Within HSE06, tetragonal Fe<sub>7</sub>CoN<sub>2</sub> in I4/mmm is found to have a volume of 11.3 Å³/atom. CaPdAuP2 in I-4m2 was studied in LDA, where its energy of formation equals -0.70 eV/atom. rhombohedral In<sub>2</sub>BiTe in R-3m was studied in LDA (remark: without LO-TO splitting), where its top optical phonon equals 117 cm-1. Within r2SCAN, ScIn2AlN4 in R3m is found to have a volume of 11.3 Å³/atom. TiTaWRu in P4mm was studied in N12-SX, where its density of states within about 0.2 eV of the Fermi level equals 0.331 states/eV per atom and its mean Fermi velocity equals 7.114 10⁵ m/s. Within PBEsol, rhombohedral ZnIn<sub>4</sub>As<sub>4</sub>Se in R3m is found to have an energy of formation of -0.26 eV/atom. trigonal Mg<sub>2</sub>Al<sub>2</sub>S<sub>2</sub>Se<sub>3</sub> in P-3m1 (-4.5% uniaxial strain along [1-100]) was studied in PBEsol+D4+SOC, where its energy relative to the unstrained cell equals 11.52 meV/atom and its uniaxial stress, positive in tension equals -3.711 GPa. Within PBEsol, orthorhombic lanthanum sulfide chloride in Pnma is found to have a volume of 22.9 Å³/atom. As measured, LaSCl (Pbcm) has a volume of 28.01 Å³/atom (diffraction). rhombohedral RbRhTe<sub>2</sub> in R-3m was studied in PET-OMat-S (machine-learned potential), where its bulk modulus equals 41 GPa. tetragonal LiLa<sub>2</sub>AuO<sub>2</sub>Se<sub>2</sub> in P-4m2 was studied in PBEsol, where its elastic constant C13 equals 52.33 GPa, its elastic constant C33 equals 88.46 GPa, its elastic constant C44 equals 27.76 GPa, its Poisson's ratio (Hill average) equals 0.302, its longitudinal speed of sound in a polycrystal equals 4.011 km/s and its transverse speed of sound in a polycrystal equals 2.135 km/s. Within MACE-MPA-0 (machine-learned potential), monoclinic MgCdHg<sub>2</sub>S<sub>4</sub> in Pm is found to have a bulk modulus of 50 GPa. half-Heusler HfRhBi was studied in PBEsol, where its mean electron mass equals 0.12 m_e. Within PET-OMat-S (machine-learned potential), hexagonal ScAuO<sub>2</sub> in P6<sub>3</sub>/mmc (+0.5% biaxial strain in the (0001) plane) is found to have a volume of 14.3 Å³/atom. Within PET-OMat-S (machine-learned potential), Sc5In in P-62m is found to have a bulk modulus of 56 GPa. Hf2TiMnAl3 in P6mm (-2% uniaxial strain along [11-20]) was studied in r2SCAN (remark: doubtful), where its mean transverse strain equals 0.414 %. Within PBEsol, In4PAs2Sb in Pmm2 is found to have an energy of formation of -0.15 eV/atom.